DFT results

Formula  Space group  measured  Theory  Remark  Average volume per atom [Å³ per atom]
Pt4SiGe3  I4mm  -  DFT-PBE  -  16.0
SnSSe  P-6m2  -  r2SCAN+rVV10  doubtful: it relaxed to a cell whose proportions differ from the given one's by over 8%  24.3
WVS4  C2/m  -  PBE+D3(BJ)  -  16.9
1T-CoTe2  -  CoTe2 (Pnnm): volume 21.60 Å³/atom (diffraction)  rev-vdW-DF2  -  22.4
trigonal ordered Ta1.5Nb0.5VN3  #150  -  PET-OMAD-S (machine-learned potential)  -  10.6
tetradymite-type Sb2SeTe2  -  volume 30.32 Å³/atom (302 K, diffraction)  PBE+D3(BJ)  -  29.7
ZnCl2  Pna21  ZnCl2 (P21/c): volume 25.10 Å³/atom (diffraction)  PET-MAD-S 1.6 (machine-learned potential)  -  25.8
rhombohedral Au2CdHfSn2  #160  -  DFT-PBE  -  23.6
orthorhombic PtNiSi2  #26  -  DFT-PBE  -  13.8
tetragonal Si2CGe  #122  -  DFT-r2SCAN  -  14.9
rhombohedral HfTaV4  #166  -  PW91  -  15.8
gamma-InSe  #160  -  PET-OMat-S+D3(BJ) (machine-learned potential)  -  29.3